Benchmark for orthorhombic I (Cmce)

Volume. Calculations give 47.39 Å³/atom with vdW-DF2, 48.56 Å³/atom with hybrid DFT (HSE06), 39.44 Å³/atom with vdW-DF3-opt2, 39.66 Å³/atom with DFT-PBEsol, 49.95 Å³/atom with BEEF-vdW, 42.19 Å³/atom with r2SCAN+D4, 39.73 Å³/atom with PBE+D3, 44.53 Å³/atom with r2SCANh, 44.17 Å³/atom with DFT (r2SCAN), 45.49 Å³/atom with revTPSS, 44.18 Å³/atom with r2SCAN-L, 48.99 Å³/atom with PBE0, 41.26 Å³/atom with optB88-vdW and 36.17 Å³/atom with DFT (LDA). In the lab it is 41.15 Å³/atom (100 K, diffraction) and 42.63 Å³/atom (diffraction).

Debye temperature. Calculations give 117 K with r2SCAN+rVV10, 128 K with DFT (LDA), 113 K with HSEsol, 80.1 K with MS2, 77 K with PBE0, 119 K with optB86b-vdW, 105 K with r2SCAN+D4, 130 K with revPBE+D3, 102 K with r2SCANh, 115 K with rVV10, 132 K with HSE06+D3, 104 K with DFT-PBEsol, 93 K with vdW-DF2 and 92.8 K with DFT (r2SCAN). In the lab it is 106 K (calorimetric, fitted to heat capacity curve).

Cohesive energy. Calculations give 1.25 eV/atom with DFT (r2SCAN), 1.45 eV/atom with r2SCAN+rVV10, 1.25 eV/atom with diffusion Monte Carlo on cohesion (with LDA's fixed nodes) and 1.18 eV/atom with the RPA on formation and cohesion (on r2SCAN's orbitals). In the lab it is 1.1073 eV per atom (heat of atomisation), 1.11 eV per atom (orthorhombic) and 1.114 eV per atom (298 K, standard enthalpy of atomisation, not 0 K).